Calculations on Mg₂N₂Sr (space group P-3m1, no. 164) (ε_biax = +1% in the (0001) plane) with DFT-r2SCAN yield a cell volume per atom of 15 Å³/atom. With rVV10, we obtain for Hf₂S₃Se₃Zr (space group P3m1, no. 156) (at 2 GPa) a cell volume per atom of 23 Å³/atom. Calculations on indium orthovanadate-I with MACE-MPA-0 (machine-learned potential) yield a cell volume per atom of 15 Å³/atom. As measured, InVO4 (Cmcm) has a volume of 13.53 Å³/atom (diffraction). With DFT-PBEsol, we obtain for AlGa₃P₃Sb (space group Pm, no. 6) a cell volume per atom of 22 Å³/atom. Calculations on Al₆AsP₂Sb₃ (space group P3m1, no. 156) (ε_biax = +1.5% in the (11-20) plane) with optB88-vdW yield a cell volume per atom of 26 Å³/atom. With revTPSS, we obtain for A15 trichromium silicide (ε_biax = -2.4% in the (001) plane) a cell volume per atom of 11 Å³/atom. As measured, unstrained Cr3Si (Pm-3n) has a volume of 11.81 Å³/atom (diffraction). With DFT-HSE06, we obtain for CdSSe₂TeZn₃ (space group Cm, no. 8) a cell volume per atom of 25 Å³/atom. Calculations on GaO₈P₂Rb₃ (space group C2/m, no. 12) with MACE-MPA-0 (machine-learned potential) yield a cell volume per atom of 15 Å³/atom. Calculations on PbSSeSr (space group P4/mmm, no. 123) with PET-OMat-S (machine-learned potential) yield a cell volume per atom of 29 Å³/atom. With DFT-r2SCAN, we obtain for ScTaO4 (space group P21/c) a cell volume per atom of 12 Å³/atom. With PET-OMat-S (machine-learned potential), we obtain for L21 AlCo₂V a cell volume per atom of 12 Å³/atom. Calculations on CdHg₂Te₅Zn₂ (space group R3m, no. 160) with DFT-r2SCAN yield a cell volume per atom of 33 Å³/atom. Calculations on Ge₂NiYZn (space group F222, no. 22) with HSE03 yield a cell volume per atom of 17 Å³/atom. Calculations on Pb3SnSe4 (space group C2/m) with DFT-r2SCAN yield a cell volume per atom of 29 Å³/atom. With vdW-DF3-opt1, we obtain for VPd (space group P4/mmm) a cell volume per atom of 14 Å³/atom. With r²SCAN+SOC, we obtain for BaRb₂Sn₂Te₄ (space group C2/m, no. 12) a cell volume per atom of 41 Å³/atom.